Simulation summary

Q: What does PBE+D3(BJ) give for HfTiBr<sub>5</sub>Cl<sub>3</sub> (P1, #1) (+1.5% biaxial strain parallel to (001)) (remark: doubtful)?
A: The orientationally averaged effective hole mass (harmonic average) is 1.611 m₀.

Q: What does PBE give for SnGeSi2O8 (Pm)?
A: The shortest Ge nearest-neighbour distance is 1.881 Å and the d<sub>max</sub> from Ge to its first coordination shell is 1.946 Å.

Task: estimate the PBEsol result for MgCd<sub>2</sub>ZnO<sub>4</sub> (Cm, #8) ([100] axis strained uniaxially by -0.75%).
Answer: volume per atom 13.9 Å3/atom

Task: estimate the LDA result for Mo<sub>2</sub>S<sub>2</sub>SeTe (P3m1, #156).
Answer: volume per atom 19.1 Å3/atom

Task: estimate the HSE06 result for ScInO<sub>3</sub> (R32, #155) (+2% biaxial strain parallel to (0001)).
Answer: calculated smallest direct gap 4.443 eV

Task: estimate the PBEsol result for ZrW<sub>2</sub>TiSi<sub>4</sub> (Pm, #6) (+3% [010]/[001] shear strain).
Answer: mean nearest-neighbour distance 2.505 Å, shortest Zr nearest-neighbour distance 2.562 Å and d<sub>max</sub> from Zr to its first coordination shell 2.741 Å

Q: What does PBEsol give for RuIrO4 (Cmmm) (-1.6% biaxial strain in the (010) plane)?
A: The N(E) within ~0.2 eV of E<sub>F</sub> is 0.455 states/eV per atom, the strain-induced change in total energy is 12.96 meV atom⁻¹ and the average in-plane stress (tensile positive) is -12.54 GPa.

Task: estimate the rev-vdW-DF2 result for NbW<sub>2</sub>MoS<sub>8</sub> (P3m1, #156) (pressurized to 1 GPa) (remark: doubtful).
Answer: N(E) within ~0.4 eV of E<sub>F</sub> 0.185 states/eV per atom

Q: What does PBEsol give for 3C-SiC?
A: The heat of formation is -0.28 eV atom⁻¹.
Experimentally, SiC (F-43m) has a formation enthalpy of -62.7 kJ/mol (3C, 298 K).

Q: What does MEAM (force field) give for AlN?
A: The elastic stiffness coefficient c<sub>44</sub> is 69.19 GPa, the Poisson's ratio (Voigt–Reuss–Hill average) is 0.365, the empirically predicted hardness H<sub>V</sub> is 10.60 GPa, the longitudinal sound velocity v<sub>l</sub> (polycrystalline) is 10.06 km s⁻¹, the polycrystalline transverse sound velocity is 4.640 km s⁻¹ and the Debye temperature (elastic) is 712.1 K.
Measurements on AlN (P63mc) find a C44 of 120 GPa (wurtzite, 300 K), a Poisson's ratio of 0.23 (wurtzite, ceramic), a Vickers hardness of 1225 kgf/mm² (298 K), a longitudinal speed of sound of 10.72 km/s (ceramic, hot pressed, 1% porosity), a transverse speed of sound of 6360 m/s and a Debye temperature of 1150 K (298 K).

Task: estimate the PBEsol result for B3 BeSe (ε = +2% along [110], all other strain components zero).
Answer: strain-induced change in total energy 3.121 meV atom⁻¹ and uniaxial stress σ (positive in tension) 3.003 GPa

Task: estimate the PBEsol result for MoCrC2S2 (P2/m).
Answer: calculated electronic band gap 0.00 eV

Task: estimate the PET-OMat-S (machine-learned potential) result for GaAl<sub>2</sub>P<sub>2</sub>Sb (Imm2, #44).
Answer: bulk elastic modulus 66 GPa

Q: What does PBE+D3 give for Mg<sub>2</sub>CdZn<sub>2</sub>Se<sub>5</sub> (R3m, #160) (remark: doubtful: it includes the strain energy of another functional's geometry)?
A: The heat of formation is -0.88 eV atom⁻¹.

Q: What does PBEsol give for GdCo<sub>2</sub> (F-43m, #216)?
A: The heat of formation is -0.18 eV atom⁻¹.

Task: estimate the r²SCAN result for InGa<sub>3</sub>Al<sub>2</sub>As<sub>6</sub> (P3m1, #156) (-1% biaxial strain parallel to (11-20)).
Answer: unit-cell edge length a 4.022 Å, lattice parameter c 19.86 Å, calculated density 4.899 g/cm³, mean nearest-neighbour distance 2.455 Å, shortest In nearest-neighbour distance 2.552 Å and d<sub>max</sub> from In to its first coordination shell 2.616 Å

Task: estimate the PBEsol result for Co<sub>3</sub>Zn<sub>2</sub>O<sub>8</sub> (P6<sub>3</sub>mc, #186) (-0.5% biaxial strain parallel to (0001)).
Answer: volume per atom 9.7 Å3/atom

Task: estimate the PBEsol result for perovskite NaSbO<sub>3</sub> (Pnma, #62) (Pnma starting geometry).
Answer: volume per atom 11.5 Å3/atom
In experiments on it, the volume is 11.21 Å³/atom (diffraction).

Task: estimate the MACE-MPA-0 (machine-learned potential) result for LaAgHf<sub>2</sub>O<sub>6</sub> (P4/mmm, #123).
Answer: volume per atom 13.9 Å3/atom

Task: estimate the PBE result for hcp Cr.
Answer: volume per atom 11.9 Å3/atom
In the lab, Cr (Im-3m) shows a volume of 11.99 Å³/atom (diffraction).

Task: estimate the MEAM (force field) result for Fe<sub>2</sub>CoNi<sub>2</sub> (R-3m, #166) (remark: without LO-TO splitting).
Answer: highest-frequency Γ mode without LO–TO splitting 278 cm^-1

Task: estimate the PBE result for In<sub>2</sub>GaAlAs<sub>4</sub> (Pm, #6) (-3% biaxial strain parallel to (100)).
Answer: volume per atom 25.3 Å3/atom

Task: estimate the r²SCAN result for Ga<sub>2</sub>AlAs<sub>2</sub>Sb (Imm2, #44) ([100] axis strained uniaxially by -0.75%).
Answer: volume per atom 24.7 Å3/atom

Q: What does optB88-vdW give for HfTi<sub>4</sub>Se<sub>10</sub> (P-3m1, #164) (+1.2% biaxial strain parallel to (0001))?
A: The calculated electronic band gap is 0.00 eV.